First-principles data

Compound  Space group  Theory  Remark  Formation energy [eV/atom]  lab value
Hg3Zn3Se5Te  P3m1  HSE06  doubtful: it includes the strain energy of another functional's geometry  -0.5  -
Al3B4N5As2  Imm2  AM05  doubtful: it includes the strain energy of another functional's geometry  -0.6  -
YGa  Cmcm  optB88-vdW  -  -0.7  formation enthalpy = -140 kJ/mol (powder, high-temperature direct synthesis calorimetry)
CuBi2O6  C2  LDA  doubtful: it includes the strain energy of another functional's geometry  -0.8  -
Ga3PAs2  Immm  HSE06  -  0.0  -
Ca2Cu3PdGe2P2  C2  PET-OMat-S (machine-learned potential)  -  -0.6  -
Lu2CuO4  I4/mmm  N12  doubtful: it includes the strain energy of another functional's geometry  -2.6  -
Cs4PtO4  C2/m  BLYP  doubtful: it includes the strain energy of another functional's geometry  -1.3  -